DFT results

compound; space group; case; method; remark; result; experiment
WMoCo6; P-6m2; -; PBE; -; "a 5.103 angstrom; unit-cell edge length c 4.087 angstrom; density ρ 11.41 g/cm3; mean nearest-neighbour (NN) spacing 2.496 angstrom; average nearest-neighbor distance around Co (CN = 12) 2.531 angstrom"; -
TaS2; -; 2D form, two layers, parallel, S over a deeper S; rev-vdW-DF2; -; "N(E) within ~0.2 eV of E_F 0.516 states/eV per atom; adhesion energy between the two layers 0.423 J m⁻²"; -
Cr2VNbTi2N6; P3m1; 1 + 1 superlattice; PET-OMat-S (machine-learned potential); -; volume 9.4 Å³ per atom; -
Zr2SO; P-6m2; -; PBEsol; -; "a 3.206 angstrom; unit-cell edge length c 6.541 angstrom; density ρ 6.575 g/cm3; mean nearest-neighbour (NN) spacing 2.433 angstrom; average nearest-neighbor distance around Zr (CN = 6) 2.471 angstrom"; -
NiCoFe; I4mm; -; PBEsol; -; magnetic moment 1.58 Bohr magnetons per atom; Fe0.3333Co0.3333Ni0.3333 (alloy, Fm-3m): saturation moment per atom = 1.7 μB (5 K, SQUID magnetometry)
AlGa3Sb2As2; Pmm2; 2 + 2 superlattice; r2SCAN; -; calculated band gap 0.57 eV; -
FeSeS; Pmn21; -; PBEsol; doubtful; formation energy -0.57 eV/atom; -
3R-MoSSe; -; -; PBE+D3(BJ); -; volume 18.4 Å³ per atom; -
Nb2Ti2ZrHfN6; P3m1; 2 + 2 superlattice; PET-OMAD-S (machine-learned potential); -; formation energy -1.69 eV/atom; -
ordered Ge0.75Sn0.25; P3m1; -; PBEsol; -; volume 25.7 Å³ per atom; -
HfSe2; -; 2D form, two layers, parallel, Se over Hf; PBE+D3(BJ); -; "a 3.728 angstrom; mean nearest-neighbour (NN) spacing 2.673 angstrom; thickness d from the bottommost to the topmost atom 9.448 angstrom; interlayer separation d (center to center) 6.276 angstrom"; -
ordered Ti0.5Zr0.5N; C2/m; -; PBE; -; volume 11.0 Å³ per atom; -
InScO3; P3m1; 1 + 1 superlattice; LDA; -; calculated band gap 2.13 eV; -
In2Te3; -; 2D form, two layers, parallel, Te over Te; rVV10; -; electron work function 5.37 eV; -
Sn5PbLa2; Pmmm; -; PBEsol; doubtful; N(E) within ~0.4 eV of E_F 0.562 states/eV per atom; -
MoN; P6_3/mmc; -; LDA (VWN); -; calculated band gap 0.00 eV; MoN (phase not stated): band gap = 0 eV (a metal, no gap)